DFT-LDA predicts that MoN$_2$Zr [R$\bar{3}$m] (remark: doubtful: it includes the strain energy of another functional's geometry) has a ΔH$_f$ of -1.55 eV per atom.

r²SCAN+rVV10 predicts that Ag$_2$InSn [Cmmm] ((010) biaxial strain, ε = +1%) (remark: doubtful) has an average DOS within approximately ±0.2 eV of the Fermi level of 0.292 states/eV per atom.

PBEsol+D3 predicts that lonsdaleite (C) [P63/mmc] has a calculated E$_g$ of 3.03 eV. Measurements on C (phase not stated) find a band gap of 5.5 eV (indirect).

GGA-PBE predicts that MgO$_3$Zn$_2$ [P3m1] (ordering with P3m1 symmetry, 33% of pairs unlike) has an atomic volume of 12.3 Å3/atom.

GGA-PBEsol gives ordered Hf$_{0.25}$Zr$_{0.75}$O$_2$ [Pmm2] (+2% (100) biaxial strain, out-of-plane dimension fixed) an electron effective mass m* of 0.81 mₑ.

PET-OMat-S (machine-learned potential) predicts that AgCuS [Cmcm] has an atomic volume of 18.9 Å3/atom. Experiment gives it a volume of 18.00 Å³/atom (diffraction).

LDA (VWN) gives a freestanding sheet of ordered W$_{0.5}$Mo$_{0.5}$Te$_2$ an average DOS within approximately ±0.2 eV of the Fermi level of 0.200 states/eV per atom.

DFT-LDA gives C$_2$O$_4$Pb [P$\bar{1}$] ((001) biaxial strain, ε = +1%) a calculated E$_g$ of 2.64 eV.

non-SCC DFTB (tight binding) predicts that SiO2 [P6222] (-1.5% biaxial strain in the (10-10) plane) has a strain energy of 3.979 meV atom⁻¹ and an average in-plane stress (tensile positive) of -3.277 GPa.

GGA-PBEsol gives LuNbO$_8$Si$_2$ [I$\bar{4}$m2] ((001) biaxial strain, ε = +3%) an average in-plane stress (tensile positive) of 9.950 GPa.

GGA-PBEsol gives NiAg2In [P3m1] (at 2 GPa) a calculated E$_g$ of 0.00 eV.

PET-MAD-S 1.6 (machine-learned potential) predicts that ordered AuGa$_{1.5}$Al$_{1.5}$ [P$\bar{4}$m2] has an atomic volume of 16.1 Å3/atom.